Calculated properties

According to r2SCAN, tetragonal Cd2SSeTe2Zn2 [P-4] ((2,2) superlattice) has a cell volume per atom of 27.6 Å3/atom.
At the HSE12s level, AlB2-type YB<sub>2</sub> [P6/mmm] shows a DOS within ~0.4 eV of E<sub>F</sub> of 0.248 states/eV per atom, an isotropic shear modulus μ (Hill approximation) of 169.7 GPa, an E<sub>Hill</sub> of 383.9 GPa, a C11 of 395.9 GPa, a C12 of 53.34 GPa and a C13 of 71.26 GPa.
According to HSE06, Ir2In3 [P-3m1] has a DOS within ~0.4 eV of E<sub>F</sub> of 0.460 states/eV per atom.
At the PET-MAD-S 1.6 (machine-learned potential) level, IrRhGe2 [Pmc21] (1 + 1 superlattice) shows a bulk modulus B of 151 GPa.
At the r2SCAN level, IrSnSe [P2<sub>1</sub>/c] shows a CBM effective mass of 2.06 mₑ.
At the PBEsol level, Hg<sub>2</sub>ZnCdS<sub>4</sub> [Pm] (2 + 2 superlattice) shows a cell volume per atom of 23.6 Å3/atom.
According to PBEsol, Cr<sub>2</sub>TiTe<sub>4</sub> [C2/m] has a calculated band gap of 0.00 eV.
According to HSE06, body-centered cubic Ti has a cell volume per atom of 17.1 Å3/atom. In the lab, it shows a volume of 17.68 Å³/atom (298 K, diffraction).
At the AM05 level, K<sub>2</sub>Al<sub>2</sub>SeS<sub>3</sub> [Cm] shows a harmonic average of the effective mass of holes over crystal directions of 0.688 mₑ.
At the r2SCAN level, Ti<sub>4</sub>AlGaO<sub>2</sub> [P-6m2] (1 + 1 superlattice) shows a crystal density of 5.212 g/cm^3, a ⟨d<sub>NN</sub>⟩ of 2.286 Å, an a of 2.898 Å, a length of lattice vector c of 14.02 Å, an average distance d<sub>avg</sub> from Al to the 12 nearest atoms of 2.834 Å and an average distance d<sub>avg</sub> from Ga to the 12 nearest atoms of 2.817 Å.
At the SCAN+rVV10 level, CuAgAl<sub>2</sub>O<sub>4</sub> [R-3m] (1 + 1 superlattice) shows a calculated band gap of 1.29 eV.
At the r2SCAN level, Zn<sub>2</sub>Sn<sub>2</sub>Ge<sub>2</sub>P<sub>2</sub>BiAs [P1] (1 + 1 superlattice) shows a crystal density of 6.097 g/cm^3, a ⟨d<sub>NN</sub>⟩ of 2.485 Å, an a of 4.072 Å, a cell length b of 6.378 Å, a length of lattice vector c of 9.376 Å and an average distance d<sub>avg</sub> from As to the 4 nearest atoms of 2.609 Å.
At the MS0 level, YGa<sub>2</sub> [Fd-3m] shows a cell volume per atom of 19.3 Å3/atom. In experiments on YGa2 (P6/mmm), the volume is 21.05 Å³/atom (diffraction).
According to PBEsol, Fe4InGa [P-3m1] (1 + 1 superlattice) has a formation energy per atom of 0.04 eV atom⁻¹.
According to r2SCAN, L12 FePt<sub>3</sub> (remark: not the ground state) has a calculated band gap of 0.00 eV.
According to HSE06@PBE, Pb<sub>2</sub>HfZrO<sub>6</sub> [Amm2] (1 + 1 superlattice) has a calculated band gap of 3.67 eV.
At the r2SCAN+D3(BJ) level, SnSe<sub>2</sub> [I-42d] (remark: doubtful: it includes the strain energy of another functional's geometry) shows a formation energy per atom of -0.37 eV atom⁻¹. Experimentally, SnSe2 (P-3m1) has a formation enthalpy of -124.7 kJ/mol (298 K).
According to r2SCAN+D3(BJ), TaSeS [R3m] (1 + 1 superlattice) has a cell volume per atom of 20.7 Å3/atom.
According to SOGGA, Sr<sub>3</sub>Ca<sub>3</sub>Sn<sub>2</sub>O [P-3m1] (2 + 2 superlattice) has a cell volume per atom of 28.1 Å3/atom.
At the r2SCAN level, rutile-type ZrO2 [P42/mnm] shows a cell volume per atom of 12.9 Å3/atom. Experiment gives ZrO2 (P21/c) a volume of 11.88 Å³/atom (diffraction).
According to MACE-MPA-0 (machine-learned potential), Zr<sub>4</sub>Mn [I4/m] has an isotropic shear modulus μ (Hill approximation) of 23.62 GPa, an E<sub>Hill</sub> of 65.35 GPa, a C11 of 132.2 GPa, a C12 of 66.24 GPa, a C13 of 71.18 GPa and a C33 of 167.4 GPa.
At the PET-MAD-S 1.6 (machine-learned potential) level, TaAu4Ag [P4/mmm] shows a bulk modulus B of 127 GPa.
At the PBEsol level, UBiTe [P4/nmm] shows a crystal density of 11.30 g/cm^3, a ⟨d<sub>NN</sub>⟩ of 3.115 Å, an a of 4.347 Å, a length of lattice vector c of 8.932 Å and an average distance d<sub>avg</sub> from Bi to the 8 nearest atoms of 3.214 Å. As measured, it has a = 4.434, c = 9.157 Å (ZrSiS type).
According to r2SCAN, Ba<sub>2</sub>ZrTiO<sub>6</sub> [P4/mmm] (1 + 1 superlattice) has a cell volume per atom of 13.9 Å3/atom.
At the PBEsol+DMFT level, ordered Mo<sub>0.5</sub>W<sub>0.5</sub>Cr<sub>2</sub> [F-43m] (1 + 1 superlattice) shows a maximum PM-phase persistent d-shell moment of 0.254 μB, a largest instantaneous d-electron local moment of 1.953 μB and an effective mass enhancement of 1.206.
At the HSE06 level, Mg<sub>2</sub>ZnCdSSe<sub>3</sub> [Cm] (2 + 2 superlattice) shows a cell volume per atom of 25.2 Å3/atom.
At the PBEsol level, ordered Ta<sub>0.25</sub>Nb<sub>0.75</sub>Co [I4mm] shows a calculated band gap of 0.00 eV.
At the r2SCAN level, Ba2Ag4Zn2SiGe [Pmm2] (1 + 1 superlattice) shows an average distance d<sub>avg</sub> from Ge to the 4 nearest atoms of 2.691 Å.
According to PBEsol, Cr<sub>2</sub>P [Fm-3m] has a calculated band gap of 0.00 eV.
At the PBEsol level, Mg3ZnS2Te2 [Pmm2] shows a formation energy per atom of -0.94 eV atom⁻¹.
At the HSE06 level, RbHTe [P21/m] shows a calculated band gap of 3.32 eV.
At the PET-OMAD-S (machine-learned potential) level, BaSrMgZnSi<sub>2</sub> [Pmm2] (1 + 1 superlattice) shows a cell volume per atom of 24.7 Å3/atom.